Simulation summary

According to r²SCAN, La5S4Cl (I4/m) has a cell volume per atom of 25.4 A^3/atom.

According to r²SCAN, T′-type La3Ni2O6 has a cell volume per atom of 13.8 A^3/atom. As measured, La3Ni2O6 (I4/mmm) has a volume of 13.83 Å³/atom (298 K, diffraction).

At the PBE+U level, Hg2Fe3O2F7 (C2/m) shows a cell volume per atom of 14.5 A^3/atom.

According to r²SCAN, Ru2ZnB2 (I4_1/amd) has a cell volume per atom of 10.5 A^3/atom.

At the r2SCAN+rVV10 level, beta-B2O3 (Cmc2_1) shows a cell volume per atom of 7.4 A^3/atom. Experiment gives B2O3 (P3121) a volume of 9.05 Å³/atom (diffraction).

According to r²SCAN, TiVCoB2 (Cmmm) has a cell volume per atom of 9.9 A^3/atom.

At the r2SCAN+rVV10 level, RhTe6Cl3 (R-3c) shows a cell volume per atom of 29.0 A^3/atom.

At the r²SCAN level, Be2(SO4)F2 (I-42d) shows a cell volume per atom of 11.8 A^3/atom.

According to r²SCAN, Na2CeO3 (Cmmm) (nonmagnetic calculation) has a cell volume per atom of 14.8 A^3/atom.

According to r²SCAN, LaCu2B2C (I4/mmm) has a cell volume per atom of 12.6 A^3/atom.

According to r²SCAN, CsSc2Se6 (Immm) has a cell volume per atom of 28.4 A^3/atom.

According to r2SCAN+U, PbVO4 (I4_1/a) has a cell volume per atom of 12.5 A^3/atom.

At the r2SCAN+U level, BaSr3Co4O12 (P-1) shows a cell volume per atom of 11.7 A^3/atom.

At the GGA-PBE level, BaU2Te6 (Amm2) shows a cell volume per atom of 34.5 A^3/atom.

According to BEEF-vdW, Y2TlAs (P63/mmc) has a cell volume per atom of 28.2 A^3/atom.

At the r2SCAN+rVV10 level, Na4BaP2 (R-3m) shows a cell volume per atom of 25.0 A^3/atom.

According to r²SCAN, ordered In0.5Al0.5P (Pna2_1) has a cell volume per atom of 22.9 A^3/atom.

At the r²SCAN level, LaCu3Hf4O12 (Im-3) shows a cell volume per atom of 11.8 A^3/atom.

According to r2SCAN+rVV10, LiHfPtTl (F-43m) has a cell volume per atom of 17.1 A^3/atom.

At the r2SCANh level, BaHfN2 (P4/nmm) shows a cell volume per atom of 17.9 A^3/atom.

According to r²SCAN, Rb2Ni3S4 (Fmmm) has a cell volume per atom of 22.3 A^3/atom.

According to r2SCAN+D4, MoO(OH)2 (Cc) has a cell volume per atom of 10.6 A^3/atom.

According to r2SCANh, SrCaZnN2 (I4mm) has a cell volume per atom of 17.5 A^3/atom.

According to r²SCAN, Ca2YF7 (P-1) has a cell volume per atom of 12.5 A^3/atom.

According to r2SCAN+rVV10, BaSiOS2 (P212121) has a cell volume per atom of 23.1 A^3/atom.

According to r2SCAN+rVV10, Sr2BN2Br (R-3m) has a cell volume per atom of 21.4 A^3/atom.

According to r2SCAN+U, LiFe2F6 (P312) has a cell volume per atom of 11.5 A^3/atom. Experiment gives LiFe2F6 (P42nm) a volume of 11.34 Å³/atom (diffraction).

At the r2SCAN+rVV10 level, CsRbO (Pnma) shows a cell volume per atom of 30.2 A^3/atom.

According to r2SCAN+U, LiTiSi2O6 pyroxene has a cell volume per atom of 10.7 A^3/atom.

According to HSE06, Rb2LiInF6 (Fm-3m) has a cell volume per atom of 15.2 A^3/atom.

At the r2SCAN+rVV10 level, VOBrCl (C2) shows a cell volume per atom of 19.9 A^3/atom.

According to r²SCAN, AgInTe2 (Fm-3m) has a cell volume per atom of 26.2 A^3/atom. Experimentally, AgInTe2 (I-42d) has a volume of 33.02 Å³/atom (diffraction).